Formula; Space group; expt.; Theory; Remark; Result
CdAl4O7; No. 15; -; r2SCAN0; -; volume per atom 12.0 Å3/atom
yttrium monosulphide; No. 225; -; a learned potential, quasi-harmonic to first order, on a structure that the potential relaxed and DFT didn't; -; linear thermal expansion coefficient αc at room temperature calculated with a machine learning interatomic potential 10.7 ppm/°C
ScTiB4; No. 191; -; r2SCAN+rVV10; -; volume per atom 9.2 Å3/atom
monoclinic gadolinium sesquioxide; -; Gd2O3 (Ia-3): highest zone-centre phonon 569 cm⁻¹ (powder, Raman); DFT (r2SCAN); without LO-TO splitting; maximum zone-center phonon frequency (no LO-TO splitting) 588 cm-1